WC-type VN by SevenNet-l3i5 (machine-learned potential) (remark: without LO-TO splitting) → top optical phonon 486 cm-1
PdZnAl₆ (No. 47) by PBE (remark: without LO-TO splitting) → top optical phonon 324 cm-1
Cs₂SiF₆ (No. 225), uniaxial [111] strain of +2% by r²SCAN+D3(BJ) (remark: without LO-TO splitting) → top optical phonon 721 cm-1; vs expt.: unstrained Cs2SiF6 (Fm-3m): highest zone-centre phonon 723 cm⁻¹ (powder, infrared absorption in Nujol mull)
ordered AlP₀.₂₅As₀.₇₅ (No. 25) by PBE (remark: without LO-TO splitting) → top optical phonon 403 cm-1